Mn1 Ni5 O6 in P3_112, #151, point defect v(Ni)[0], μ_Ni at the Ni-rich limit by r2SCAN+U -> formation energy 1.41 eV
Ba2 O6 Ta1 Zn1 in Fm-3m, #225 by DFT-r2SCAN -> formation energy -2.73 eV/atom
Ba1 Cu1 Ga1 O3 Se1 Sr1 in P4/nmm, #129, start: HSE06 by GW (G0W0@HSE06) -> calculated band gap 2.11 eV
Cu4Si4As4SeS3 in Cm, (010) surface by DFT-r2SCAN -> surface energy 0.69 J/m2
MgO (magnesium oxide) by DFT-r2SCAN -> volume 9.2 Å³/atom; vs experimental value: volume 9.33 Å³/atom (diffraction)
KReO4 in I41/a by DFT-HSE06 -> calculated band gap 5.67 eV
LuMg2SbO6 in R-3, (10-14) surface by DFT-r2SCAN -> surface energy 1.55 J/m2
SrGaSbO in Pnma by the study of doping limits (r2SCAN+rVV10, against HSE06's band edges) -> n-type doping limit below the conduction-band bottom 0.03 eV, p-type doping limit above the valence-band top -0.49 eV
Cs1 Li1 O1 in R-3m, #166 by optB86b-vdW -> net magnetic moment 0.00 μB/atom
In7 P8 Tl1 in P3m1, #156, (10-10)-oriented surface by the study of adsorption in HSE06 (starting from r2SCAN+rVV10's structures) (remark: on one of two sides that nearly tie) -> adsorption energy of S by HSE06 0.20 eV, adsorption energy of O less that of S by HSE06 0.83 eV
In18 Mo1 N20 in Pmn2_1, #31 by DFT-r2SCAN -> volume 15.8 Å³/atom
Fe1 O5 Re1 in Cc, #9 by r2SCAN+U+rVV10 -> net magnetic moment 0.00 μB/atom